First-principles data

orthorhombic Al$_{2}$W$_{3}$O$_{12}$
functional: MS2, Reuss's bound, as under hydrostatic pressure
bulk elastic modulus: 52 GPa

C15 NbCr2 [Fd-3m]
functional: AM05
bulk elastic modulus: 247 GPa
experimental value: bulk modulus = 229.4 GPa (experiment quoted from Chu et al. 1995)

CdSc$_{2}$S$_{4}$ thiospinel
functional: HSE06
calculated energy gap: 1.97 eV
experimental value: band gap = 2.3 eV (spinel)

WCl$_{4}$ [No. 12]
functional: HSEsol
W spin moment: 0.00 μ_B

FeB-type MnB
functional: rev-vdW-DF2
cell parameter a: 5.419 Å
lattice parameter b: 2.972 Å
length of lattice vector c: 4.097 Å
experimental value: a = 5.563, b = 2.977, c = 4.147 Å (300 K, diffraction, on the paper's own axes)

KAsSe$_{2}$ [No. 9]
functional: HSE06
formation energy: -0.68 eV/atom

Ca$_{3}$Al$_{2}$Si$_{3}$O$_{12}$ [No. 230]
functional: r2SCAN, at 300 K with vibrations
V/N: 10.5 Å³/atom
experimental value: volume = 10.44 Å³/atom (diffraction)

Ca4Al6WO16 [I-43m]
functional: LAK
elastic stiffness constant C$_{33}$: 117 GPa
elastic stiffness constant C$_{44}$: 57.9 GPa
elastic stiffness constant C$_{66}$: 57.9 GPa

full-Heusler Co$_{2}$VGa
functional: r2SCAN+D3
Co spin moment: 1.10 μ_B
V spin moment: 0.02 μ_B

NiPS$_{3}$ [No. 12], structure from r2SCAN with the rVV10 vdW correction
functional: CAM-B3LYP
calculated smallest direct band-gap energy E$_{g}$,dir: 5.88 eV
experimental value: band gap = 1.6 eV (monoclinic, approximate)

spinel ZnCo$_{2}$O$_{4}$
functional: PBE+D3
remark: the highest of several
long-wavelength LO phonon frequency ω$_{LO}$: 644 1/cm

GdN [No. 225]
functional: revPBE
magnetic moment: 3.50 μ_B/atom
experimental value: saturation moment per atom = 3.5 μB

K$_{2}$Mn(SO$_{4}$)$_{2}$·2H$_{2}$O [No. 2]
functional: HSE06
formation energy: -1.61 eV/atom
experimental value: K2Mn(SO4)2(H2O)2 (phase not stated): formation enthalpy = -743.7 kcal/mol (298 K)

YAg [No. 221]
functional: r2SCAN
V/N: 23.8 Å³/atom
experimental value: volume = 23.70 Å³/atom (diffraction)

Cs$_{2}$ZnGe$_{3}$Te$_{8}$ [No. 19]
functional: rev-vdW-DF2
calculated energy gap: 0.35 eV
experimental value: band gap = 1.07 eV (orthorhombic)

B2 YRh [No. 221]
functional: r2SCAN
V/N: 19.9 Å³/atom
experimental value: volume = 19.77 Å³/atom (diffraction)

zinc-blende InP [F-43m]
functional: PBEsol
maximum Gamma-point phonon wavenumber with the LO-TO correction: 331 1/cm
long-wavelength LO phonon frequency ω$_{LO}$: 331 1/cm
experimental value: zone-centre LO phonon = 345 cm⁻¹ (zincblende)

β-MnS [No. 216]
functional: r2SCAN+D4
remark: without LO-TO splitting
maximum zone-center phonon frequency (no LO-TO splitting): 292 1/cm
experimental value: MnS (rock salt, Fm-3m): highest zone-centre phonon = 185 cm⁻¹ (infrared reflectance)

Sr(N3)2 [Fddd]
functional: PBE
formation energy: -0.16 eV/atom
experimental value: formation enthalpy = 7.193 kJ/mol, or 0.01065 eV/atom (thermochemical measurement)

1T-HfTe2 [P-3m1]
functional: RPBE
remark: it relaxed far from the starting structure
formation energy: -0.85 eV/atom

gray tin (Sn)
functional: HSEsol
orientation-averaged shear modulus G: 28.3 GPa
E$_{iso}$: 70.9 GPa
Poisson's ratio of a randomly oriented polycrystal: 0.252
elastic stiffness constant C$_{11}$: 74.5 GPa
elastic stiffness constant C$_{12}$: 34.3 GPa
elastic stiffness constant C$_{13}$: 34.3 GPa
experimental value: C11 = 69 GPa (semiconducting form), C12 = 29.3 GPa (gray tin); Sn (I41/amd): Young's modulus = 55 GPa (polycrystal, rolled); Sn (tetragonal, I41/amd): shear modulus = 20.4 GPa (polycrystal), Poisson's ratio = 0.33 (298 K)

CdCl2-type CoCl$_{2}$ [No. 166]
functional: PET-OMATPES (a learned potential that was trained on r2SCAN), at its own relaxed structure and not DFT's
V/N: 21.8 Å³/atom
experimental value: volume = 21.09 Å³/atom (diffraction)

PbVO2(SeO3)F [Pbca], on the r2SCAN structure
functional: DD-RSH-CAM with spin-orbit coupling
calculated energy gap: 5.28 eV
experimental value: PbVO2(SeO3)F (orthorhombic): band gap = 2.69 eV

zinc blende HgTe
functional: rVV10
V/N: 37.2 Å³/atom
experimental value: volume = 33.85 Å³/atom (diffraction)

orthorhombic bixbyite Mn$_{2}$O$_{3}$
functional: revPBE+D3
remark: D3 may have made this false; in its own antiferromagnetic order
magnetic moment: 0.00 μ_B/atom

Tl$_{3}$AsSe$_{3}$ [No. 160], structure from r2SCAN with the rVV10 vdW correction
functional: r2SCAN0
calculated energy gap: 1.82 eV
experimental value: band gap = 1.3 eV

YRh$_{2}$ [No. 227]
functional: MACE-MPA-0 (a learned potential that was trained on PBE), at its own relaxed structure and not DFT's
formation energy: -0.74 eV/atom
experimental value: formation enthalpy = -196 kJ/mol, or -0.678 eV per atom (by direct-synthesis calorimetry)

Bi7O5F11 [C2], on the r2SCAN structure
functional: an optimally tuned hybrid with spin-orbit coupling
calculated smallest direct band-gap energy E$_{g}$,dir: 5.37 eV
experimental value: band gap = 4.05 eV (UV-vis diffuse reflectance)

A15 Ti$_{3}$Ir
functional: HSEsol
Ti spin moment: 0.33 μ_B

K$_{2}$FeGe$_{3}$Se$_{8}$ [No. 4]
functional: r2SCANh
magnetic moment: 0.00 μ_B/atom

MgO [Fm-3m], on the r2SCAN structure
functional: r2SCAN with independent particles and G0W0's gap, where absorption reaches 1 per μm
calculated optical gap: 8.12 eV
experimental value: band gap = 7.8 eV (direct)

zinc blende BeTe
functional: HSEsol
V/N: 21.9 Å³/atom